## Al₆ZrHf₂ in P6/mmm, No. 191
PBEsol+SOC results
remark: doubtful: it includes the strain energy of another functional's geometry
formation energy: -0.38 eV per atom

## WNbSi in Fmmm, No. 69
PET-OMat-S (machine-learned potential) results
formation energy: -0.38 eV per atom

## ZnCuAuTa in F4̄3m, No. 216
r²SCAN+SOC results
formation energy: 0.04 eV per atom

## SrCuBi in P63/mmc
DFT-r2SCAN results
formation energy: -0.64 eV per atom

## In₆PSb₄As in C2, No. 5
PET-MAD-S 1.6 (machine-learned potential) results
formation energy: -0.26 eV per atom

## NbLa₂LiO₆ in R3, No. 146
DFT-r2SCAN results
remark: doubtful
formation energy: -3.30 eV per atom

## NbZr3Ga2 in Fmm2
DFT-r2SCAN results
formation energy: -0.49 eV per atom

## MnPtBr6 in R-3
r²SCAN+rVV10 results
remark: doubtful: it includes the strain energy of another functional's geometry
formation energy: -0.83 eV per atom

## ordered Hf₀.₅Ti₀.₅O₂ in P2₁/m, No. 11
DFT-PBEsol results
formation energy: -3.36 eV per atom
experimental value: HfTiO4 (orthorhombic alpha-PbO2 type, disordered, Pbcn): formation enthalpy = -2034 kJ/mol (powder, 298 K, oxide-melt solution calorimetry with tabulated oxide enthalpies)

## Ag2PbSe2Te in Cmc21
DFT-r2SCAN results
formation energy: -0.15 eV per atom

## Al₄GeAs₂Se in I4̄2m, No. 121
DFT-PBEsol results
formation energy: -0.38 eV per atom

## Ni₃Ca₂SrSi₆ in C2/m, No. 12
DFT-r2SCAN results
formation energy: -0.58 eV per atom